DFT results

At the DFT (r2SCAN) level, PbMg7Zn56O64 (No. 8) shows a calculated density of 5.51 g/cm³, a formation energy with respect to competing phases of 21 meV per atom and an atomisation energy per atom of 3.94 eV per atom.

At the DFT (r2SCAN) level, FeCuSn (No. 129) shows a bulk modulus K of 111 GPa.

According to DFT (r2SCAN), the (10-1) surface of YTi4N6 (C2/m) has a workfunction of 2.67 eV.

According to r2SCAN+rVV10, Ag2CdSiTe2S2 (No. 5) has a formation energy per atom of -0.35 eV per atom.

At the r2SCAN+U+rVV10 level, NiSn(BO3)2 (No. 148) shows a shear modulus of 94 GPa and an E of 242 GPa.

According to DFT (r2SCAN), CuGe2As3 (No. 9) has an E_ads of OOH (r2SCAN) of 2.96 eV.

At the DFT (r2SCAN) level, La3GaC (No. 221) shows a volume of 27.9 Å^3/atom.

According to DFT (r2SCAN), UPtSn (No. 189) has a volume of 22.6 Å^3/atom. As measured, UPtSn (F-43m) has a volume of 24.14 Å³/atom (diffraction).

According to hybrid DFT (HSE06), magnesium zirconate (MgZrO3) (No. 14) has a calculated Eg (direct) of 5.95 eV.

At the DFT (r2SCAN) level, Mn2ScO5 (No. 63) shows a volume of 11.4 Å^3/atom.

According to DFT (r2SCAN), Lu6TaBi2 (No. 189) has a calculated density of 11.08 g/cm³, a formation energy with respect to competing phases of 7 meV per atom, an atomisation energy per atom of 4.68 eV per atom and a total DOS at the Fermi energy of 0.51 per eV per atom.

According to DFT (r2SCAN), Y4O4S3 (100) (No. 38) has a specific surface energy of 1.07 J/m^2.

According to DFT (r2SCAN), Mg8Al8SbO8N7 (No. 1) has a volume of 11.9 Å^3/atom.

At the r2SCAN+rVV10 level, NaPb2Se3 (No. 71) shows a magnetization M of 0.00 Bohr magnetons per atom.

According to the study of a defect (r2SCAN, against HSE06's band edges, with one trapped carrier's self-interaction removed), Sb(S) in Cd2ZnS3 (No. 44) has a defect formation energy at mid-gap under the most favorable growth conditions of 1.48 eV.

At the DFT (r2SCAN) level, GdYAl4 (211) (No. 216) shows a specific surface energy of 1.40 J/m^2.